Calculated properties

Crystal & Symmetry & Functional & Remark & Formation energy [eV/atom] & experimental value \\
\hline
orthorhombic Al1 Bi1 O4 & Cmmm, #65 & OFR2 & - & -1.74 & - \\
Ag2B & Immm & r²SCAN+SOC & - & 0.81 & - \\
rhombohedral Ca1 O3 V1 & R$\bar{3}$c, #167 & MS-PBEl & doubtful: it includes the strain energy of another functional's geometry & -2.70 & - \\
orthorhombic Co1 Mn2 Ru3 Sn2 & Fmmm, #69 & AM05 & doubtful: it includes the strain energy of another functional's geometry & 0.00 & - \\
Ag3CoAl4 & P4/mmm & MACE-MPA-0 (machine-learned potential) & - & -0.17 & - \\
orthorhombic Cs1 Te3 V1 & C222$_{1}$, #20 & rev-vdW-DF2 & doubtful: it includes the strain energy of another functional's geometry & -0.57 & - \\
ScMnFe2Co2 & Imm2 & r²SCAN & - & -0.24 & - \\
monoclinic Ag2 Br2 Cl2 Hg1 & C2, #5 & LDA & doubtful: it includes the strain energy of another functional's geometry & -0.53 & - \\
trigonal Ag1 Sc1 Te2 & P$\bar{3}$m1, #164 & PET-OMAD-S+D3(BJ) (machine-learned potential) & - & -0.78 & - \\
tetragonal Fe1 Ga2 Se4 & P$\bar{4}$2m, #111 & r²SCAN & not the ground state & -0.61 & - \\
tetragonal Al2 Ga1 In1 P4 & P$\bar{4}$2m, #111 & PET-OMat-S+D3(BJ) (machine-learned potential) & - & -0.43 & - \\
hexagonal Ba1 I1 S6 Tl1 & P$\bar{6}$m2, #187 & SevenNet-0 (machine-learned potential) & - & -0.49 & - \\
trigonal Bi1 Cd1 Cl6 In1 & P312, #149 & r²SCAN+SOC & - & -1.14 & - \\
monoclinic Ga2 Ge3 La4 Si3 & C2, #5 & PET-OMAD-S (machine-learned potential) & - & -0.68 & - \\
cubic Ca6 O8 Sn1 & Fm$\bar{3}$m, #225 & GGA-PBEsol & - & -2.81 & - \\
trigonal Al1 N2 Y1 & P3m1, #156 & MACE-MPA-0 (machine-learned potential) & - & -1.27 & - \\
monoclinic Hg1 Pb1 S1 Te1 & Cm, #8 & vdW-DF3-opt2 & - & -0.27 & - \\
rhombohedral Cd5 Mg1 Te6 & R3, #146 & r²SCAN & - & -0.65 & - \\
tetragonal Cu3 Sb1 Te4 & I$\bar{4}$2m, #121 & HSE06 & - & -0.16 & - \\
L12 PdAu$_{3}$ & - & LDA+SOC & doubtful: it includes the strain energy of another functional's geometry & -0.05 & PdAu3 (alloy, Fm-3m): formation enthalpy = -32 kJ/mol (298 K, direct reaction calorimetry) \\
orthorhombic Au2 Cu1 Ni1 & Pmmm, #47 & LDA & doubtful: it includes the strain energy of another functional's geometry & 0.04 & - \\
rhombohedral ordered GaP$_{0.4}$Sb$_{0.6}$ & R3m, #160 & HSE06 & - & -0.27 & - \\
NaBaSeF & P4/nmm & N12 & - & -2.28 & - \\
monoclinic As4 Ga4 In1 P1 & Cm, #8 & PET-OMAD-S (machine-learned potential) & - & -0.29 & - \\
hexagonal platinum monoboride & P6$_{3}$/mmc, #194 & PET-OMat-S (machine-learned potential) & - & 0.01 & - \\
tetragonal Ag1 Al2 Ba1 Si1 & I4mm, #107 & r²SCAN+SOC & - & -0.34 & - \\
rhombohedral Al1 B4 N5 & R3m, #160 & GGA-PBEsol & - & -1.16 & - \\
SrAgZnGa & R3m & r²SCAN & - & -0.29 & - \\
trigonal Ca1 La2 Te3 & P$\bar{3}$m1, #164 & vdW-DF-C09 & - & -1.64 & - \\
trigonal As2 Au2 Ba1 La1 & P$\bar{3}$m1, #164 & r²SCAN & - & -1.10 & - \\
monoclinic Cu2 Hg1 In2 Se5 & Cm, #8 & HSE06 & - & -0.53 & - \\
rhombohedral Au2 Cu1 In2 Sn1 & R3m, #160 & PET-MAD-S 1.6 (machine-learned potential) & - & -0.12 & - \\